{"formula": "hexagonal tungsten disulfide", "sg": "P-6m2", "case": "P = 1.5 GPa", "xc": "rev-vdW-DF2", "mean atomic volume [Å³ per atom]": 19.0, "experiment": "WS2 (R3m) at ambient pressure: volume 17.74 Å³/atom (diffraction)"}
{"formula": "orthorhombic V4O9", "sg": "Pnma", "case": "+1% [010] uniaxial strain", "xc": "MACE-MPA-0 (machine-learned potential)", "mean atomic volume [Å³ per atom]": 12.2, "experiment": "unstrained V4O9 (Pnma): volume 11.76 Å³/atom (diffraction)"}
{"formula": "trigonal Sn2Pb2SSe3", "sg": "P3m1", "case": "P = 3 GPa", "xc": "PBEsol", "mean atomic volume [Å³ per atom]": 31.0}
{"formula": "rhombohedral YNi4SnAl2", "sg": "R-3m", "xc": "HSE06", "mean atomic volume [Å³ per atom]": 15.4}
{"formula": "cubic Ta3MoC4", "sg": "Pm-3m", "xc": "r2SCAN", "mean atomic volume [Å³ per atom]": 11.0}
{"formula": "monoclinic TiSi2O6", "sg": "C2", "xc": "r2SCAN", "mean atomic volume [Å³ per atom]": 14.3}
{"formula": "Pu2Pt2Pb", "sg": "P4/mbm", "xc": "LDA", "mean atomic volume [Å³ per atom]": 21.4}
{"formula": "CdZnS2", "sg": "P-4m2", "case": "-1.6% biaxial strain in the (110) plane", "xc": "vdW-DF-cx", "mean atomic volume [Å³ per atom]": 21.8}
{"formula": "CrCu5P", "sg": "P4/mmm", "xc": "PBEsol", "remark": "not the ground state", "mean atomic volume [Å³ per atom]": 12.8}
{"formula": "tetragonal SrZnBiF", "sg": "P4/nmm", "case": "(001) plane strained biaxially by +0.5%", "xc": "r2SCAN", "mean atomic volume [Å³ per atom]": 22.9}
{"formula": "monoclinic C5H8O3S2", "sg": "P21/c", "case": "P = 1 GPa", "xc": "PET-MAD-S 1.6+D3(BJ) (machine-learned potential)", "mean atomic volume [Å³ per atom]": 10.1, "experiment": "C5H8O3S2 (P21/c) at ambient pressure: volume 11.37 Å³/atom (150 K, diffraction)"}
{"formula": "cubic CoPt7", "sg": "Fm-3m", "case": "(001) plane strained biaxially by -1%", "xc": "r2SCAN", "mean atomic volume [Å³ per atom]": 14.8}